Simulation summary

crystal, symmetry, system, experimental value, theory, remark, result
Nd2NiO4, "I4/mmm, no. 139", -, "Nd2NiO4 (P42/ncm): ordered moment 3.2 μB (for Nd, at 1.5 K, by neutron diffraction, on a polycrystal)", DFT-PBEsol, -, density of states within about 0.2 eV of the Fermi level 1.875 states/eV per atom; spin polarisation near the Fermi level 90.86 %; largest spin moment on one atom 2.701 μB
Hf3S2Se2Te2, "P3m1, no. 156", -, -, rev-vdW-DF2, -, density of states within about 0.2 eV of the Fermi level 0.244 states/eV per atom
B2 RuGa, "Pm-3m, no. 221", +1.5% biaxial strain in the (001) plane, -, SCAN, -, "density of states within about 0.2 eV of the Fermi level 0.819 states/eV per atom; mean Fermi velocity 5.211 10⁵ m/s; energy relative to the unstrained cell 6.439 meV/atom; mean in-plane stress, positive in tension 5.080 GPa"
Pt2Cu, "Fd-3m, no. 227", -, -, SCAN+rVV10, -, density of states within about 0.2 eV of the Fermi level 0.406 states/eV per atom
A15 Ti3Ir, -, +0.75% uniaxial strain along [110], -, r2SCAN-L, "doubtful: the cells may differ in a second way, such as a distortion that only some of them made, so their differences needn't come from the stated change", density of states within about 0.2 eV of the Fermi level 1.277 states/eV per atom
Zr2AuAl3, R-3m, -, -, MS2, -, density of states within about 0.2 eV of the Fermi level 0.683 states/eV per atom
CuAl2-type FeSn2, -, +4.5% shear strain between [100] and [001], "unstrained FeSn2 (tetragonal, I4/mcm): ordered moment 1.6 μB (for Fe, neutron diffraction)", DFT-r2SCAN, -, density of states within about 0.2 eV of the Fermi level 0.434 states/eV per atom; spin polarisation near the Fermi level -5.68 %; largest spin moment on one atom 2.137 μB
Nb2RuCo3, "R-3m, no. 166", -1.5% biaxial strain in the (0001) plane, -, DFT-r2SCAN, -, "density of states within about 0.2 eV of the Fermi level 1.401 states/eV per atom; energy relative to the unstrained cell 8.256 meV/atom; mean in-plane stress, positive in tension -6.649 GPa"
Hf2Zr6ON, "Fm-3m, no. 225", -0.5% uniaxial strain along [110], -, AM05, -, density of states within about 0.2 eV of the Fermi level 0.787 states/eV per atom
Sr2Pt3CuSn4, "P-4m2, no. 115", -, -, DFT-PBEsol, -, density of states within about 0.2 eV of the Fermi level 0.432 states/eV per atom
Ag4NiIn3, P2/m, "+3% biaxial strain in the (100) plane, other dimensions held", -, DFT-r2SCAN, -, density of states within about 0.2 eV of the Fermi level 0.344 states/eV per atom
Ta2MoGa2, "P4/mbm, no. 127", -, -, DFT-r2SCAN, -, density of states within about 0.2 eV of the Fermi level 0.270 states/eV per atom